Computed values

CuAlO(AsO4) (Pnma) | r2SCAN+U | largest atomic magnetic moment: 0.72 μ_B | saturation magnetisation μ_0M_s: 0.00 T | FM stabilisation energy against the most favourable competing order: -1 meV per magnetic atom
Gd2IrO5 (Immm) | r2SCAN | volume: 15.7 A^3/atom
Cu(SCN)2 (copper dithiocyanate) (P-1) | HSE06 | calculated minimum vertical gap between the valence and conduction bands: 2.24 eV; vs measured: band gap 1.3 eV (triclinic chain structure, powder, diffuse reflectance)
As2Te3 (diarsenic tritelluride) (I2_13) | r2SCAN | heat of formation: 0.12 eV per atom; vs measured: As2Te3 (C2/m): formation enthalpy -9 kcal/mol, or -0.0781 eV/atom (298 K)
Bi2Se3 (dibismuth triselenide) (C2/m) | G0W0 with spin-orbit coupling | calculated Eg: 0.66 eV; vs measured: Bi2Se3 (trigonal layered, R-3m): band gap 0.2 eV (optical measurement)
Mn2IrO4(O2) (Pm) | r2SCAN+U | D_calc: 5.52 g/cm^3 | decomposition energy (negative if stable): 486 meV per atom | DOS at the Fermi level: 0.13 per eV per atom
Cu4Co2O5 (Pc) | r2SCAN+U | largest atomic magnetic moment: 2.75 μ_B | saturation magnetisation μ_0M_s: 0.01 T | absolute spin polarisation at the Fermi level: 58 % | FM stabilisation energy against the most favourable competing order: -113 meV per magnetic atom
Mg2MoO5 (C2/c) | r2SCAN | net spin moment: 0.00 μ_B/atom